Computed values

When ordered Ta$_{0.1}$Nb$_{0.9}$ in P4/mmm ((001) in-plane biaxial strain of +2%) is calculated with r2SCAN meta-GGA, the strain component in the direction normal to (001) is -2.316 %.
When Zn8SeTe7 in Pmm2 is calculated with HSE06 hybrid DFT, the calculated bandgap is 2.00 eV.
When Ta$_{15}$Ru in Pm$\bar{3}$m is calculated with LAK, the density of states within about 0.4 eV of the Fermi energy is 1.103 states/eV per atom.
We ran DFT (PBEsol) on Pt$_{4}$Mg$_{3}$Al in I4/mmm and found that its bulk modulus B is 152 GPa.
When CoCuO$_{4}$ in Cmmm (with the lattice vectors of IrCuO$_{4}$) is calculated with HSE06 hybrid DFT, the density of states within about 0.2 eV of the Fermi energy is 0.172 states/eV per atom, the spin polarization around the Fermi energy is -100 % and the highest spin magnetic moment among all atomic sites is 0.968 μB.
When NbRu$_{7}$ in Fm$\bar{3}$m is calculated with RPA@r²SCAN, the heat of formation is -0.02 eV/atom.
We ran DFT (PBEsol) on KFeO3 in Pm-3m and found that its highest spin magnetic moment among all atomic sites is 2.430 μB, its ν$_{VRH}$ is 0.207, its longitudinal wave speed c$_{L}$ in a polycrystal is 7.651 km s⁻¹, its speed of sound (shear waves, polycrystal) is 4.651 km s⁻¹ and its Debye temperature from elastic constants is 694.8 K.
When CdCoF$_{5}$ in Immm ((110)-layered antiferromagnetic order) is calculated with DFT-LDA, the highest spin magnetic moment among all atomic sites is 2.853 μB.
We ran MACE-MPA-0 (machine-learned potential) on MgMn$_{3}$SeTe$_{3}$ in Amm2 (remark: not the ground state) and found that its heat of formation is -0.39 eV/atom.
We ran MACE-MPA-0 (machine-learned potential) on Zr$_{4}$Co$_{4}$AlSn in C2/m and found that its min. optical phonon freq. at Γ (imag. as negative) is 73.20 cm⁻¹.
We ran HSE12 on C$_{4}$H$_{6}$N$_{2}$Te$_{3}$ in P2$_{1}$/c and found that its calculated lowest direct band-gap energy E$_{dir}$ is 2.633 eV and its reciprocal of the direction-averaged inverse hole effective mass is 1.590 m₀.
Measurements on unstrained C4H5N3O2 (P1) find a volume of 9.69 Å³/atom (105 K, diffraction). We ran HSE06+D3 on C4H5N3O2 in P1 (+1% uniaxial strain along [010]) and found that its average volume per atom is 9.6 Å3/atom.
We ran PET-OMat-S (machine-learned potential) on Zr$_{2}$VCo$_{2}$Cu in P2$_{1}$/m and found that its average volume per atom is 14.7 Å3/atom.
We ran r2SCAN meta-GGA on AgH$_{2}$OCl in Pmma ((001) in-plane biaxial strain of +1%) and found that its a-axis length is 6.237 Å, its unit-cell parameter b is 4.114 Å, its c-axis lattice parameter is 5.429 Å, its ρ is 3.846 g cm⁻³, its mean distance to the closest neighbouring atom is 1.528 Å and its shortest bond length from Cl to its first coordination sphere is 2.225 Å.
We ran WC on Zn2YO6 in P-31m, No. 162 (same cell size and shape as YMn2O6) and found that its calculated bandgap is 0.00 eV.
We ran r2SCAN meta-GGA on YSi$_{3}$ in Pm$\bar{3}$m and found that its elastic constant C$_{33}$ is 133.3 GPa, its elastic constant C$_{44}$ is 65.63 GPa, its ν$_{VRH}$ is 0.253, its longitudinal wave speed c$_{L}$ in a polycrystal is 6.121 km s⁻¹, its speed of sound (shear waves, polycrystal) is 3.522 km s⁻¹ and its Debye temperature from elastic constants is 446.8 K.
We ran r²SCAN+rVV10 on VMo$_{2}$TaSe$_{8}$ in P3m1 (uniaxial [11$\bar{2}$0] strain of -1.5%) and found that its average volume per atom is 21.0 Å3/atom.
Experimentally, TaS2 (P63/mmc) has a formation enthalpy of -354 kJ/mol (powder, Kubaschewski's thermochemical tables). We ran DFT-LDA on TaS2 in Pa-3 and found that its heat of formation is -0.88 eV/atom.
When HfW$_{3}$C$_{2}$N$_{2}$ in C2/m is calculated with r2SCAN meta-GGA, the density of states within about 0.2 eV of the Fermi energy is 0.198 states/eV per atom.
When C10H8Cl2CuI2N2 in P-1 (+1.5% uniaxial strain along [100]) is calculated with HSE06+D3(BJ), the calculated bandgap is 3.01 eV.
We ran PBEsol+D3(BJ) on KLaSn$_{2}$O$_{6}$ in P4/mmm (remark: doubtful) and found that its reciprocal of the direction-averaged inverse hole effective mass is 1.989 m₀.
We ran r2SCAN meta-GGA on Hf2ZrNbO8 in C2/m and found that its ρ is 7.468 g cm⁻³, its mean distance to the closest neighbouring atom is 2.057 Å, its a-axis length is 9.688 Å, its unit-cell parameter b is 6.365 Å, its c-axis lattice parameter is 4.825 Å and its β angle of the conventional unit cell is 90.43 degrees.
When MgSn$_{4}$N$_{5}$ in Immm is calculated with PET-MAD-S 1.6 (machine-learned potential), the min. optical phonon freq. at Γ (imag. as negative) is 69.08 cm⁻¹.
When wolframite-type GaTaO$_{4}$ in P2/c ((001) in-plane biaxial strain of +2%) is calculated with r2SCAN meta-GGA (remark: doubtful), the reciprocal of the direction-averaged inverse hole effective mass is 1.638 m₀.
We ran r²SCAN+D3(BJ) on NbWMoSe6 in Cm (at 3 GPa) and found that its largest Mo–ligand distance in the first coordination shell is 2.532 Å and its relative change in volume ΔV/V$_{0}$ is -5.389 %.
We ran PET-MAD-S 1.6 (machine-learned potential) on LaY$_{5}$As$_{6}$ in C2/m and found that its min. optical phonon freq. at Γ (imag. as negative) is 103.0 cm⁻¹.
We ran r²SCAN+D3(BJ) on Hf2Sn3Se10 in P-3m1 and found that its reciprocal of the direction-averaged inverse hole effective mass is 0.314 m₀.
When SbNO2F6 in Cmmm (at 4 GPa) is calculated with rev-vdW-DF2, the median of the optical transition energies is 9.419 eV.
When C$_{6}$H$_{7}$FO$_{3}$ in P1 (at p = 2 GPa) is calculated with HSE06+BSE, the exciton binding energy (lowest direct state) is 2.217 eV and the real part of the complex refractive index at 589 nm with excitonic effects is 1.695.
We ran PBEsol+DMFT on ordered Fe$_{3}$Sn$_{0.5}$Si$_{0.5}$ in P4/mmm (under uniaxial strain of +3.6% in the [110] direction, other dimensions fixed) and found that its largest paramagnetic-state d-shell local moment at long times is 2.440 μB and its largest instantaneous d-shell moment m$_{inst}$ is 2.666 μB.
We ran DFT (PBEsol) on Zr2IrNi3Si4 in P-4m2 and found that its heat of formation is -0.92 eV/atom.
We ran PET-OMat-S (machine-learned potential) on Ti2CrIr2NiAl2 in P-4m2 and found that its Voigt–Reuss–Hill shear modulus is 76.84 GPa, its modulus of elasticity (Hill average) is 203.6 GPa, its elastic constant C$_{11}$ is 321.5 GPa, its elastic constant C$_{12}$ is 91.98 GPa, its elastic constant C$_{13}$ is 165.5 GPa and its elastic constant C$_{33}$ is 254.8 GPa.